According to WC, Br_S in a sheet of Mo1 S2 (sublattice concentration 1/24) (remark: doubtful) has a work function of 4.42 eV.
According to DFT (PBEsol), monoclinic Co1 Ge1 Ni1 Si1(001) surface in P2₁, no. 4 (film thickness 13.6 Å) has a work function of 4.57 eV.
At the r2SCAN meta-GGA level, rhombohedral C2 Ti1 W1(112̄0) surface in R3̄m, no. 166 (film thickness 4.6 Å) shows a work function of 4.23 eV.
At the rev-vdW-DF2 level, a sheet of gray As in R-3m (4 layers) shows a work function of 4.54 eV. In experiments on As (R-3m), the work function is 4.72 eV (photoelectric).
At the DFT (PBE) level, monoclinic Ge1 Pt4 Si1(100) surface in C2/m, no. 12 (film thickness 6.6 Å) shows a work function of 4.84 eV.
At the DFT-LDA level, tetragonal In(100) surface in I4/mmm, no. 139 (film thickness 6.7 Å) (remark: doubtful) shows a work function of 4.30 eV. As measured, In (I4/mmm) has a work function of 4.1 eV (approximate).
At the AM05 level, the (100) surface of MoCoNiCu in I-4m2 (7.2 Å film) shows a work function of 4.33 eV.
At the DFT (PBEsol) level, cubic Mg3 Ru2(001) surface in P4₁32, no. 213 (film thickness 7.0 Å) shows a work function of 3.88 eV.
At the DFT (PBEsol) level, the (10-10) surface of NiCoS2 in P-3m1 (5.8 Å film) shows a work function of 5.37 eV.
According to DFT (PBE), orthorhombic Ni1 Si2 Ta1(100) surface in Pmn2₁, no. 31 (film thickness 6.1 Å) has a work function of 4.45 eV.
According to DFT-LDA, a (010) thin film of Ge1 Si1 Sn2 (around 8 Å in thickness, indices relative to the ordered structure's axes) has a work function of 4.58 eV.
According to vdW-DF-C09, hexagonal La1 Y1(112̄0) surface in P6̄m2, no. 187 (film thickness 5.3 Å) has a work function of 2.24 eV.
At the DFT (PBEsol) level, rocksalt NbC(001) surface (film thickness 8.9 Å) shows a work function of 3.67 eV. In experiments on NbC (Fm-3m), the work function is 4.1 eV.
At the DFT (PBE) level, tetragonal Ge2 Ni2 Sr1(100) surface in I4/mmm, no. 139 (film thickness 6.3 Å) shows a work function of 3.67 eV.
According to r2SCAN+D3(BJ), the (100) surface of Sc4InN5 in C2/m (9.2 Å film) has a work function of 3.48 eV.
According to DFT (PBE), CsCl-type YCu(110) surface (film thickness 12.1 Å) has a work function of 3.25 eV.